Calculated properties

* rock-salt LaSb: PBE bulk modulus 52 GPa; vs experiment: bulk modulus 71.5 GPa
* In2GaNAs2 [Imm2, orthorhombic]: PBE bulk modulus 65 GPa
* V2Sn2S7Se [P3m1, trigonal]: PET-OMat-S+D3(BJ) (machine-learned potential) bulk modulus 38 GPa
* La4Se3S [Pm-3m, cubic]: PBE bulk modulus 72 GPa
* Cd3SSeTe [P3m1, trigonal]: PBE bulk modulus 43 GPa
* Al4TeSeS2 [P3m1]: SevenNet-l3i5+D3(BJ) (machine-learned potential) bulk modulus 26 GPa
* BaZn2B2 [I4/mmm]: PET-OMat-S (machine-learned potential) bulk modulus 57 GPa
* TiSn3S8 [R-3m, rhombohedral]: PW91 bulk modulus 38 GPa
* diamond cubic Sn: MACE-MPA-0 (machine-learned potential) bulk modulus 36 GPa; vs experiment: bulk modulus 42.6 GPa (α (diamond cubic))
* PtS2 [Pa-3, cubic]: optB88-vdW bulk modulus 135 GPa
* BN [F-43m, cubic]: rev-vdW-DF2 bulk modulus 378 GPa; vs experiment: bulk modulus 400 GPa (zinc blende, 300 K, adiabatic, derived from elastic constants)
* TaNbC2 [P-6, hexagonal]: PET-OMat-S (machine-learned potential) bulk modulus 246 GPa
* MgZnAl4O8 [F-43m, cubic]: SevenNet-l3i5 (machine-learned potential) bulk modulus 187 GPa
* IrNiSi2 [Pmn21]: PET-OMat-S (machine-learned potential) bulk modulus 186 GPa
* InNa7O4 [Cmmm, orthorhombic]: SevenNet-l3i5 (machine-learned potential) bulk modulus 27 GPa
* CaMnAsBr [Pmm2]: PET-OMat-S (machine-learned potential) (remark: not the ground state) bulk modulus 34 GPa
* LiBiTe2 [R-3m, rhombohedral]: SevenNet-0 (machine-learned potential) bulk modulus 32 GPa
* MnZnCo4S8 [F-43m, cubic]: PET-OMat-S (machine-learned potential) bulk modulus 89 GPa
* Cd3S2Se [Imm2, orthorhombic]: PET-OMat-S (machine-learned potential) bulk modulus 50 GPa
* NbAs [I4_1md, tetragonal]: LDA bulk modulus 186 GPa; vs experiment: bulk modulus 179.6 GPa (tetragonal, powder, 300 K, high-pressure XRD)
* TiMoSi [P-62m]: PET-OMat-S (machine-learned potential) bulk modulus 184 GPa
* Fe5Co3Pd2 [P4/mmm, tetragonal]: PET-OMat-S (machine-learned potential) bulk modulus 172 GPa
* ZnSiO3 [Imm2, orthorhombic], relaxed from the Imm2 structure: PBEsol bulk modulus 213 GPa; vs experiment: ZnSiO3 (high-pressure P21/c clinopyroxene): bulk modulus 68 GPa (K0 of high-pressure phase)
* BaHgO2 [R-3m, rhombohedral]: SevenNet-l3i5 (machine-learned potential) bulk modulus 39 GPa